First-principles data

rutile MgF2 [P42/mnm], (100) surface, 11.6 Å film
functional: LDA
calculated smallest direct gap: 6.453 eV
experiment: bulk MgF2 (P42/mnm): band gap 12.4 eV (reflectance)

WSeTe [P63mc], sheet, 2 layers
functional: PBE
calculated smallest direct gap: 0.943 eV

Pb₅S₂Se₂Te [R3̄m]
functional: PBE
calculated smallest direct gap: 0.384 eV

xenotime yttrium phosphate [I4₁/amd], (110) surface plane, thickness t = 9.7 Å
functional: r²SCAN
calculated smallest direct gap: 5.449 eV
experiment: bulk YPO4 (I41/amd): optical gap 8.55 eV (powder, 7 K, exciton peak in VUV luminescence excitation spectrum)

KRbAu2 [Fm-3m], (110) surface, 8.7 Å film
functional: HSE06
calculated smallest direct gap: 1.194 eV

GeO₂ (germania) [C222₁]
functional: HSE06@PBE
calculated smallest direct gap: 5.361 eV
experiment: GeO2 (rutile, P42/mnm): band gap 4.68 eV

wurtzite cadmium telluride [P6₃mc], (112̄0) surface plane, thickness t = 7.0 Å
functional: PBEsol
calculated smallest direct gap: 1.724 eV
experiment: CdTe (P63mc): band gap 1.47 eV (film, UV-Vis absorption)

H₂P₂ZrO₆ [P3̄m1], atomically thin sheet, 2L
functional: PBEsol
calculated smallest direct gap: 3.971 eV

Pb6S3SeTe2 [C2/m], (100) surface, 6.6 Å film
functional: HSE06
remark: doubtful: the step to a band edge, which was taken from another method's bands, may not hold here
calculated smallest direct gap: 0.727 eV

ScTaO₄ (scandium tantalate) [P1̄], (010) surface plane, thickness t = 10.2 Å
functional: HSE06
calculated smallest direct gap: 3.400 eV

tetragonal zirconium dioxide, (100) surface plane, thickness t = 3.6 Å
functional: HSE06@PBE
calculated smallest direct gap: 5.488 eV
experiment: ZrO2 (tetragonal, P42/nmc): smallest direct gap 5.87 eV (film, nanostructure, 5 nm layers in Al2O3 nanolaminate, Al2O3 absorption subtracted, optical transmission and reflection)

diamond cubic silicon, (111) surface plane, H-terminated 12.6 Å slab
functional: r²SCAN
calculated smallest direct gap: 2.077 eV
experiment: bulk Si (Fd-3m): smallest direct gap 3.38 eV (298 K, approximate, transition at zone centre, electromodulation reflectance)